compound, space group, system, expt., method, remark, result
NbGe2, Fddd, elements: metals, -, DFT-r2SCAN, -, lowest energy change on exchanging the positions of two dissimilar atoms 3.69 eV
CaNi₃O₇, R3̄, -, -, r2SCAN+U+rVV10, -, theoretical E_gap 1.39 eV
(111) PtZn₂Ga surface, P4/mmm, slab: large, -, RPBE, relaxed again to a volume 8% larger than its try's, adsorption energy of atomic oxygen at the GGA-RPBE level 0.28 eV; RPBE adsorption energy of CO -0.46 eV; ΔE_O* − ΔE_CO* from RPBE 0.74 eV
NaCuS, P2₁3, -, -, DFT-PBEsol, -, volume 18.4 Å^3/atom
V₂O₅ (vanadium pentoxide), C2/m, -, V2O5 (Pmmn): formation enthalpy = -373 kcal/mol (298 K), r2SCAN+rVV10, -, formation energy -2.46 eV per atom
Ba3Sr2Sc4NbO13, P4/mmm, -, -, DFT-r2SCAN, -, E_surf for the lowest-energy termination of the most easily formed face 0.44 J/m²; WF of the most easily formed facet in its most stable termination 1.18 eV
ScS2, C2/m, -, -, "the study of doping limits (r2SCAN, against HSE06's band edges)", -, CBM energy minus n-type Fermi-level pinning energy 0.23 eV
(110) Pd₃Cu₂₁Ag₂Au₁₀ surface, Pmmm, -, -, DFT-r2SCAN, -, surface energy 1.50 J/m²
KTaN₂, R3̄m, -, "KTaN2 (Pbca): band gap = 2.5 eV (powder, diffuse reflectance)", DFT-HSE06, -, theoretical E_gap 2.07 eV
Y₂₃AgAl₈O₄₈, Pm, "gap: HSE06, wavelength: 589, thickness: 500", -, "r2SCAN with independent particles and HSE06's gap, at 589 nm", -, n at 589 nm (for ħω < direct Eg) 1.94; birefringence at 589 nm (if below the direct band gap) 0.091
Ti₂Nb₄N₃Cl₅F, P1̄, -, -, r2SCAN+D4, -, net magnetic moment μ 0.00 μB/atom
(112̄0) Ba₇Nb₂O₁₂ surface, R32, -, -, DFT-r2SCAN, -, surface energy 0.73 J/m²